Simulation summary

Q: What does PET-OMAD-S (machine-learned potential) give for W₅MoN₆ (Pmm2)?
A: The isotropic shear modulus μ (Hill approximation) is 115.8 GPa and the Young's modulus (Voigt–Reuss–Hill average) is 313.2 GPa.

Task: estimate the Stillinger-Weber (force field) result for CdZnSSe (P3m1).
Answer: isotropic shear modulus μ (Hill approximation) 37.62 GPa, Young's modulus (Voigt–Reuss–Hill average) 95.21 GPa, second-order elastic constant C11 118.9 GPa, second-order elastic constant C12 41.91 GPa, second-order elastic constant C13 39.79 GPa and second-order elastic constant C33 128.6 GPa

Q: What does GGA-PBEsol give for YSc₂Ga₂N₅ (R-3m)?
A: The m_h* (harmonic average over directions) is 0.629 m_e, the isotropic shear modulus μ (Hill approximation) is 90.01 GPa, the Young's modulus (Voigt–Reuss–Hill average) is 235.4 GPa, the second-order elastic constant C11 is 377.5 GPa and the second-order elastic constant C12 is 138.7 GPa.

Q: What does DFT-LDA give for a free-standing 2D crystal of ordered Zr₀.₅Ti₀.₅Se₂ (in-plane strain: +0.5%, biaxial) (remark: doubtful)?
A: The density of electronic states g(E) within roughly 0.2 eV on either side of the Fermi level is 0.175 states/eV per atom.

Task: estimate the DFT-LDA result for BN (P-6m2) (uniaxial ε_[11-20] = +1%, ε_⊥ = 0).
Answer: min. optical phonon freq. at Γ (imag. as negative) 58.12 cm^-1

Task: estimate the GGA-PBE result for ZrMoN₂ (P-3m1) ([1-100] axis strained uniaxially by +1%).
Answer: average transverse strain -0.233 %

Task: estimate the PBE+D3 result for AuSbTe₂ (R3m).
Answer: density of electronic states g(E) within roughly 0.2 eV on either side of the Fermi level 0.602 states/eV per atom

Task: estimate the PBE+D3(BJ) result for ordered W₀.₇₅Mo₀.₂₅Se₂ (Imm2) (under biaxial strain of -0.5% in the (001) plane).
Answer: average volume per atom 19.7 Å^3/atom

Q: What does GGA-PBE give for Y₃Ir₂Ga₂Sb₂ (C2/m)?
A: The density of electronic states g(E) within roughly 0.2 eV on either side of the Fermi level is 0.444 states/eV per atom.

Task: estimate the SevenNet-0 (machine-learned potential) result for Al₃Sb₂As (P3m1).
Answer: isotropic shear modulus μ (Hill approximation) 20.67 GPa, Young's modulus (Voigt–Reuss–Hill average) 54.92 GPa, second-order elastic constant C11 81.23 GPa, second-order elastic constant C12 38.29 GPa, second-order elastic constant C13 37.14 GPa and second-order elastic constant C33 93.14 GPa

Task: estimate the MACE-MPA-0 (machine-learned potential) result for NaLiBi₂O₆ (R3).
Answer: second-order elastic constant C44 56.44 GPa, Poisson's ratio ν_H in the Hill approximation 0.261, longitudinal sound velocity v_l (polycrystalline) 4.708 km s⁻¹, transverse wave speed c_T in a polycrystalline solid 2.677 km s⁻¹ and θ_D^el 376.2 K

Q: What does PET-OMAD-S (machine-learned potential) give for alpha-Sn (remark: without LO-TO splitting)?
A: The highest optical phonon frequency at Γ is 183 cm^-1.
Experiment gives Sn (alpha (diamond cubic), Fd-3m) a highest zone-centre phonon of 196.7 cm⁻¹ (film, 300 K, Raman mapping).